Computed values

Q: What does DFT (LDA) give for a (010)-oriented Pb$_{3}$S$_{2}$Te surface in C2/c, no. 15 (13.0 Å slab)?
A: The calculated band gap E$_{g}$ is 0.82 eV.

Task: estimate the rev-vdW-DF2 result for a thin (10$\bar{1}$0)-oriented layer of Au$_{5}$Ag (~9 Å thick ({11-20} of the parent hexagonal lattice)).
Answer: calculated band gap E$_{g}$ 0.00 eV

Q: What does DFT-HSE06 give for a (010)-oriented GaAlSSe$_{2}$ surface in Cc, no. 9 (23.0 Å slab)?
A: The calculated band gap E$_{g}$ is 3.06 eV.

Q: What does DFT-HSE06 give for a (11$\bar{2}$0)-oriented WAlN$_{2}$ surface in P3m1, no. 156 (6.0 Å slab)?
A: The calculated band gap E$_{g}$ is 0.47 eV.

Q: What does DFT-r2SCAN give for YAgOSe in R$\bar{3}$m, no. 166?
A: The calculated band gap E$_{g}$ is 1.06 eV.

Task: estimate the HISS result for Ti$_{4}$TaAl$_{5}$ in P4/mmm, no. 123.
Answer: calculated band gap E$_{g}$ 0.00 eV

Q: What does r²SCAN+D3(BJ)-ATM give for Ba$_{2}$LaRuS$_{6}$ in Fm$\bar{3}$m, no. 225 (remark: not the ground state)?
A: The calculated band gap E$_{g}$ is 0.00 eV.

Task: estimate the HISS result for a (010)-oriented Ge$_{2}$STe surface in P2$_{1}$/m, no. 11 (10.0 Å slab).
Answer: calculated band gap E$_{g}$ 1.42 eV

Task: estimate the DFT-HSE06 result for the (11-20) surface of NiAgCu2In2 in P3m1 (4.4 Å film).
Answer: calculated band gap E$_{g}$ 0.00 eV

Task: estimate the DFT-HSE06 result for a (11$\bar{2}$0)-oriented ZnCN$_{2}$ surface in R$\bar{3}$m, no. 166 (9.7 Å slab).
Answer: calculated band gap E$_{g}$ 3.24 eV
In the lab, bulk ZnCN2 (I-42d) shows a band gap of 4.32 eV (indirect gap).

Q: What does GW (G0W0@r²SCAN) give for a freestanding sheet of NiCl$_{2}$ in P6$_{3}$mc, no. 186 (thickness of 3 layers)?
A: The calculated band gap E$_{g}$ is 5.07 eV.
In the lab, bulk NiCl2 (R-3m) shows a band gap of 4.7 eV (single crystal, 100 K, photoconductivity).

Task: estimate the r²SCAN+D3(BJ) result for a (010)-oriented HfO$_{2}$ surface in Pbcn, no. 60 (11.4 Å slab).
Answer: calculated band gap E$_{g}$ 4.69 eV
When bulk HfO2 (phase not stated) is measured, the band gap is 5.8 eV.

Q: What does r²SCAN+D3(BJ) give for Mg4IrRh3 in R-3m?
A: The calculated band gap E$_{g}$ is 0.00 eV.

Q: What does DFT-HSE06 give for Rb$_{3}$Li$_{3}$Zn$_{2}$CdS$_{6}$ in F222, no. 22?
A: The calculated band gap E$_{g}$ is 3.43 eV.

Task: estimate the GW (G0W0@PBEsol) result for a thin (001)-oriented layer of CsBH$_{4}$ (film thickness ~14 Å, plane indexed on the ordered lattice, Cl replacing the outermost H atoms).
Answer: calculated band gap E$_{g}$ 4.00 eV

Q: What does DFT-PBEsol give for a (11$\bar{2}$0)-oriented V$_{2}$RhC surface in P6$_{3}$/mmc, no. 194 (7.1 Å slab)?
A: The calculated band gap E$_{g}$ is 0.00 eV.

Task: estimate the DFT-HSE06 result for a (010)-oriented Ta$_{3}$W$_{2}$Mo$_{2}$ surface in P$\bar{1}$, no. 2 (6.0 Å slab).
Answer: calculated band gap E$_{g}$ 0.00 eV

Task: estimate the DFT-HSE06 result for a (11$\bar{2}$0)-oriented WN$_{2}$ surface in P6$_{4}$22, no. 181 (6.8 Å slab).
Answer: calculated band gap E$_{g}$ 0.00 eV

Q: What does HISS give for a (110)-oriented EuHg surface in Pm$\bar{3}$m, no. 221 (13.4 Å slab)?
A: The calculated band gap E$_{g}$ is 0.00 eV.

Q: What does DFT-r2SCAN give for a (10$\bar{1}$0)-oriented AuBi surface in P6$_{3}$/mmc, no. 194 (15.9 Å slab)?
A: The calculated band gap E$_{g}$ is 0.00 eV.

Q: What does WC give for a thin (110)-oriented layer of Al$_{2}$PAs (thickness of about 8 Å, with substitution of the outermost As by Sb)?
A: The calculated band gap E$_{g}$ is 0.97 eV.

Task: estimate the r²SCAN+SOC result for Y$_{3}$CuZn$_{2}$ in P4/mmm, no. 123.
Answer: calculated band gap E$_{g}$ 0.00 eV

Task: estimate the DFT-HSE06 result for the (101) surface of ReCr2O6 in P42/mnm (8.0 Å film).
Answer: calculated band gap E$_{g}$ 1.61 eV

Q: What does HISS give for a (010)-oriented CuAlSSe surface in Cc, no. 9 (11.5 Å slab)?
A: The calculated band gap E$_{g}$ is 3.28 eV.

Task: estimate the HSE12s result for a (010)-oriented LaCo$_{2}$Zn$_{5}$ surface in Immm, no. 71 (10.8 Å slab).
Answer: calculated band gap E$_{g}$ 0.00 eV

Q: What does DFT-HSE06 give for a (101) film of CuInSn (about 11 Å thick ({111} on the underlying cubic axes), with Pd for the outermost In)?
A: The calculated band gap E$_{g}$ is 0.00 eV.

Task: estimate the HISS result for a (010)-oriented LiO$_{3}$ surface in Imm2, no. 44 (5.0 Å slab).
Answer: calculated band gap E$_{g}$ 0.00 eV

Task: estimate the DFT-r2SCAN result for a (001)-oriented Sc$_{2}$Pd$_{2}$Ga surface in Immm, no. 71 (11.5 Å slab).
Answer: calculated band gap E$_{g}$ 0.00 eV

Task: estimate the DFT-HSE06 result for a (10$\bar{1}$0)-oriented Zr$_{2}$Si surface in P$\bar{6}$2m, no. 189 (12.7 Å slab).
Answer: calculated band gap E$_{g}$ 0.00 eV
In the lab, bulk Zr2Si (tetragonal, I4/mcm) shows a band gap of 0 eV (metallic, no gap).

Task: estimate the DFT-HSE06 result for MgSn$_{2}$Pb$_{2}$Se$_{5}$ in Cm, no. 8.
Answer: calculated band gap E$_{g}$ 0.70 eV

Q: What does DFT-HSE06 give for a (100)-oriented Ir$_{2}$CoNi surface in I$\bar{4}$m2, no. 119 (7.2 Å slab)?
A: The calculated band gap E$_{g}$ is 0.00 eV.

Q: What does DFT-HSE06 give for a thin (10$\bar{1}$0)-oriented layer of VMoSi (film thickness ~12 Å, plane indexed on the ordered lattice, Nb replacing the outermost V atoms)?
A: The calculated band gap E$_{g}$ is 0.00 eV.